crystal	symmetry	case	theory	result	experiment
K₂PdSi₅S₁₂	P4/n, #85	P-for-S substitution (P_S)	r2SCAN, against HSE06's band edges	acceptor energy level EA measured from the top of the valence band 0.66 eV; deepest defect level measured from the nearest band edge 0.66 eV; classical energy barrier to non-radiative capture at the defect 1.71 eV	-
kyawthuite (BiSbO₄)	-	-	r2SCAN	static dielectric constant for point-charge screening 19.5	-
LiAg₃Mg₄Zn₄Al₄O₁₆	P1, #1	-	the study of doping limits (r2SCAN, against HSE06's band edges)	Fermi-level limit for hole doping, measured upward from the top of the valence band 1.02 eV; n-type doping limit below the conduction band minimum 1.14 eV; lower of the n-type and p-type doping limits 1.02 eV	-
Bi₂NiO₄	P4/ncc, #130	-	r2SCAN	heat of formation -1.2 eV atom⁻¹	-
Cs2La4Th2Ge5Se7	P1	-	PBEsol	K0 36 GPa	-
Rh₂HfGe	I4/mmm, #139	(112) slab	r2SCAN	specific surface energy 1.5 J/m2	-
Ti₉Si₁₂Se₂S	Pmmn, #59	-	r2SCAN	average volume per atom 15 Å^3/atom	-
Mn2CrSbO6	P21/c	-	r2SCAN+U	average volume per atom 11 Å^3/atom	volume = 10.63 Å³/atom (300 K, diffraction)